Computed values

With r²SCAN+rVV10, we obtain for GeBi2Ga2Te7 (P3m1) (at 6 GPa) an a of 4.061 angstrom, a unit-cell parameter c of 22.44 angstrom, a ρ of 7.895 g/cc, an average nearest-neighbor distance of 2.859 angstrom, a minimum distance from Bi to its nearest neighbors of 2.993 angstrom and a longest Bi–neighbour distance in the first coordination sphere of 3.167 angstrom.
With PBEsol, we obtain for HgCr2S4 (Fd-3m) an a of 10.17 angstrom, a ρ of 5.469 g/cc, an average nearest-neighbor distance of 2.400 angstrom, a minimum distance from S to its nearest neighbors of 2.384 angstrom and a longest S–neighbour distance in the first coordination sphere of 2.497 angstrom. When it is measured, a = 10.237 Å (spinel) and the density is 5.32 g/cm³ (spinel).
Calculations on Zr4CAs4 (I4/mmm, #139) (-1.2% biaxial strain in the (001) plane) with PBEsol yield an a of 4.583 angstrom, a unit-cell parameter c of 21.95 angstrom, a ρ of 4.872 g/cc, an average nearest-neighbor distance of 2.500 angstrom, a minimum distance from As to its nearest neighbors of 2.604 angstrom and a longest As–neighbour distance in the first coordination sphere of 2.821 angstrom.
Calculations on hexagonal sodium antimonide (-1.2% biaxial strain in the (11-20) plane) with PBEsol yield an a of 5.264 angstrom, a unit-cell parameter c of 9.317 angstrom, a ρ of 2.809 g/cc, an average nearest-neighbor distance of 3.069 angstrom, a minimum distance from Na to its nearest neighbors of 3.038 angstrom and a longest Na–neighbour distance in the first coordination sphere of 3.447 angstrom. Measurements on unstrained Na3Sb (Na3As type, P63/mmc) find a density of 2.69 g/cm³ (X-ray density). Measurements on unstrained Na3Sb (P63/mmc) find a = 5.366 Å.
With PBEsol, we obtain for 4H-BaRuO3 (P63/mmc) (+1% biaxial strain in the (0001) plane) an a of 5.732 angstrom, a unit-cell parameter c of 9.381 angstrom, a ρ of 7.127 g/cc, an average nearest-neighbor distance of 2.162 angstrom, a minimum distance from O to its nearest neighbors of 1.983 angstrom and a longest O–neighbour distance in the first coordination sphere of 1.990 angstrom. When unstrained BaRuO3 (4H, P63/mmc) is measured, a = 5.729, c = 9.5 Å.
Calculations on Zr5CuPb3 (P63/mcm) (-1% biaxial strain in the (0001) plane) with PBE yield an a of 8.696 angstrom, a unit-cell parameter c of 5.989 angstrom, a ρ of 9.664 g/cc, an average nearest-neighbor distance of 2.856 angstrom, a minimum distance from Cu to its nearest neighbors of 2.702 angstrom and a longest Cu–neighbour distance in the first coordination sphere of 2.994 angstrom.
Calculations on ordered Ba0.5Sr0.5O (R-3m, #166) (-4.5% biaxial strain in the (0001) plane) with PBE yield an a of 3.650 angstrom, a unit-cell parameter c of 19.37 angstrom, a ρ of 5.730 g/cc, an average nearest-neighbor distance of 2.622 angstrom, a minimum distance from Ba to its nearest neighbors of 2.722 angstrom and a longest Ba–neighbour distance in the first coordination sphere of 2.722 angstrom.
Calculations on a 2D form of indium monotelluride with PBE yield an a of 4.380 angstrom, an average nearest-neighbor distance of 2.855 angstrom, an out-of-plane distance between the outermost atoms of 5.600 angstrom, a minimum distance from In to its nearest neighbors of 2.825 angstrom and a longest In–neighbour distance in the first coordination sphere of 2.884 angstrom.